First-principles data

1. orthorhombic TaWO4 (tantalum tungsten oxide) [Cmmm, orthorhombic]: DFT (PBE) volume 11.7 Å³ per atom
2. hexagonal ZrN (zirconium nitride) [P63/mmc, hexagonal], -3% uniaxial strain along [1-100]: SevenNet-l3i5 (machine-learned potential) volume 12.1 Å³ per atom; vs experiment: unstrained ZrN (Fm-3m): volume = 11.99 Å³/atom (diffraction)
3. hexagonal GdYTe2 (gadolinium yttrium telluride) [P-6m2, hexagonal], +2.4% biaxial strain in the (11-20) plane, other dimensions held: DFT (PBEsol) mean distance to the nearest neighbour 3.130 Å, shortest distance from Te to its first shell of neighbours 3.121 Å, longest distance from Te to its first shell of neighbours 3.170 Å
4. orthorhombic CaTiO2Cl2 [Pmm2, orthorhombic]: vdW-DF-cx (remark: doubtful) hole mass (harmonic mean over directions) 1.781 m_e
5. monoclinic intermetallic Ni3In2Bi2 [C2/m, monoclinic], +3% biaxial strain in the (100) plane: DFT (PBEsol) density of states within about 0.2 eV of the Fermi level 0.558 states/eV per atom, energy relative to the unstrained cell 11.81 meV/atom, mean in-plane stress, positive in tension 3.195 GPa
6. trigonal Pb3ZrTi2S9 (lead zirconium titanium sulfide) [P-3m1, trigonal]: DFT (PBE) formation energy -0.84 eV per atom
7. orthorhombic AuFeOTe [Cmme, orthorhombic]: DFT (PBE) lattice constant a 5.582 Å, lattice constant b 5.669 Å, lattice constant c 9.778 Å, density 8.510 g/cm³, mean distance to the nearest neighbour 2.429 Å, shortest distance from Te to its first shell of neighbours 2.878 Å
8. WSeTe, 2D sheet, +1% biaxial strain in its plane: WC electron effective mass 0.36 electron masses
9. monoclinic intermetallic AuAg7InSn [Pm, monoclinic]: optB88-vdW density of states within about 0.2 eV of the Fermi level 0.308 states/eV per atom
10. trigonal GeSi5 [P3m1, trigonal]: DFT (LDA) formation energy 0.01 eV per atom
11. orthorhombic Cd4Zn3Se7 (cadmium zinc selenide) [Imm2, orthorhombic]: Stillinger-Weber (force field) (remark: without LO-TO splitting) highest zone-center phonon 323 cm⁻¹
12. monoclinic EuMnSi2O6 [C2/c, monoclinic]: PBE+U formation energy -3.09 eV per atom